Crystal	Space group	System	experiment	Functional	Remark	Result
monoclinic ordered In<sub>0.5</sub>Ga<sub>1.5</sub>O<sub>3</sub>	No. 8	-	In0.5Ga1.5O3 (alloy, monoclinic beta-Ga2O3 type (dominant), C2/m): band gap 4.55 eV (film)	G0W0@r²SCAN	-	calculated band gap by G0W0 3.91 eV
orthorhombic SrGa<sub>2</sub>B<sub>2</sub>O<sub>7</sub>	No. 63	(110) face	-	r2SCAN	-	ionization energy 6.57 eV
orthorhombic thorium nitride (Th<sub>5</sub>N<sub>6</sub>)	No. 63	-	-	r2SCAN	-	formation energy -1.72 eV per atom
cubic cesium silver lanthanum chloride (Cs<sub>2</sub>AgLaCl<sub>6</sub>)	No. 225	-	-	r²SCAN+rVV10	-	formation energy -2.22 eV per atom
tetragonal Ba<sub>2</sub>CuHfPO<sub>3</sub>	No. 129	-	-	HSE06	-	calculated band gap 0.37 eV
trigonal calcium copper lead phosphide (Ca<sub>5</sub>Cu<sub>6</sub>PbP<sub>6</sub>)	No. 162	-	-	r2SCAN	-	formation energy -0.83 eV per atom
rhombohedral niobium manganese cobalt silicide (NbMnCo<sub>3</sub>Si)	No. 160	-	-	r2SCAN	-	mean energy of a set of vacancies 2.01 eV
monoclinic actinium osmium sulfide (Ac<sub>5</sub>OsS<sub>4</sub>)	No. 12	-	-	r2SCAN	-	formation energy -1.81 eV per atom
tetragonal barium iridium oxide (Ba<sub>2</sub>IrO<sub>4</sub>)	No. 139	(001) face	-	r2SCAN	-	adsorption energy of whole H2 in r2SCAN -0.10 eV
cubic lanthanum copper antimonide (La<sub>3</sub>Cu<sub>3</sub>Sb<sub>4</sub>)	No. 220	-	-	r²SCAN+rVV10	-	volume 23.8 Å³ per atom
monoclinic K<sub>2</sub>BeSiS<sub>4</sub>	No. 13	compare: mixture	-	RPBE	-	band gap in RPBE 3.38 eV
rhombohedral GaGeH<sub>3</sub>CO<sub>3</sub>	No. 148	-	-	r²SCAN+D4	-	magnetic moment 0.00 μB per atom
triclinic beryllium platinum bromide (BePtBr<sub>6</sub>)	No. 1	-	-	r2SCAN	-	shear modulus 4 GPa; Young's modulus 11 GPa
trigonal cesium copper gold sulfide (Cs<sub>2</sub>Cu<sub>3</sub>Au<sub>3</sub>S<sub>4</sub>)	No. 164	(0001) face	-	r²SCAN+rVV10	-	surface energy 0.29 J/m²
tetragonal lanthanum platinum nitride (LaPtN)	No. 139	-	-	r²SCAN+rVV10	-	formation energy -1.17 eV per atom
monoclinic titanium niobium tungsten oxide (Ti<sub>3</sub>Nb<sub>2</sub>WO<sub>14</sub>)	No. 11	-	-	HSE06	-	calculated band gap 2.69 eV
ScNiAs	F-43m	-	-	r²SCAN, harmonic	-	lowest optical phonon at Γ (negative if imaginary) by r2SCAN 210 cm⁻¹; highest phonon at Γ without the LO shift by r2SCAN 267 cm⁻¹; lowest phonon among the waves that double the cell (negative if imaginary) by r2SCAN 126 cm⁻¹; most imaginary phonon (negative, or 0 if there is none) by r2SCAN 0 cm⁻¹; top of the phonon spectrum by r2SCAN 295 cm⁻¹; mean phonon frequency by r2SCAN 201 cm⁻¹
monoclinic SrCdB<sub>2</sub>O<sub>5</sub>	No. 15	-	-	r2SCAN	without LO-TO splitting	highest zone-center phonon 1423 cm⁻¹
trigonal PdTeSe	No. 156	-	-	r²SCAN+rVV10	-	magnetic moment 0.00 μB per atom
monoclinic Rb<sub>3</sub>BaSrTaO<sub>6</sub>	No. 5	(10-1) face	-	G0W0@r²SCAN, with the vacuum from r²SCAN	-	ionisation energy by G0W0 at the most stable face 4.73 eV; electron affinity by G0W0 -0.34 eV
tetragonal cesium aluminum telluride (CsAlTe<sub>2</sub>)	No. 122	-	-	DD-RSH-CAM with spin-orbit coupling	-	calculated excess of the least direct gap over the band gap by DD-RSH-CAM 0.01 eV
monoclinic magnesium tantalum carbide (MgTa<sub>2</sub>C<sub>3</sub>)	No. 12	(10-1) face	-	r2SCAN	-	work function 4.27 eV
higher manganese silicide Mn<sub>4</sub>Si<sub>7</sub>	-	-	band gap 0.6 eV (from intrinsic conduction above 500 C, compositions MnSi1.73 to MnSi1.75)	HSE06	-	calculated band gap 0.94 eV
trigonal thorium aluminum carbide (ThAl<sub>4</sub>C<sub>4</sub>)	No. 164	neutral Al vacancy (V<sub>Al</sub>)	-	r2SCAN	-	change of the net moment by a vacancy 0.00 μB